First-principles data

Q: What does PBE give for trigonal Ba3 Nb2 O9 Sr1 (P-3m1, no. 164) ((0001)-plane biaxial strain: -1.5%)?
A: The energy relative to the unstrained structure is 4.510 meV/atom and the mean biaxial stress (tension positive) is -2.891 GPa.

Task: estimate the SevenNet-0 (machine-learned potential) result for trigonal C2 Ge2 Si3 Zr1 (P3m1, no. 156) (under 10 GPa pressure).
Answer: mean atomic volume 14.1 Å³ per atom

Q: What does r2SCAN give for hexagonal Fe2 O9 Se3 (P6_3/m, no. 176) (+1.5% strain applied along the [0001] axis) (remark: not the ground state)?
A: The mean atomic volume is 14.3 Å³ per atom.
In the lab, unstrained Fe2 O9 Se3 (P63/m) shows a volume of 14.04 Å³/atom (293 K, diffraction).

Task: estimate the PBE result for tetragonal Nb1 O2 (I4_1/amd, no. 141).
Answer: mean atomic volume 12.0 Å³ per atom
Measurements on Nb1 O2 (I41/a) find a volume of 11.71 Å³/atom (diffraction).